[DFT (PBEsol)] rhombohedral ordered In₀.₅Ga₀.₅AlO₃ [R3, no. 146], -3.6% biaxial strain in the (0001) plane: calculated E_g^dir = 3.337 eV
[DFT (PBE)] orthorhombic CdSnO₃ [Pnma, no. 62]: calculated E_g^dir = 0.947 eV [measured: band gap = 3.0 eV (powder)]
[PBE0] monoclinic ordered Sn₀.₂₅Ge₀.₇₅Se [Pm, no. 6]: calculated E_g^dir = 1.954 eV
[HSEsol] Pb3S2Te [I4/mmm]: calculated E_g^dir = 0.327 eV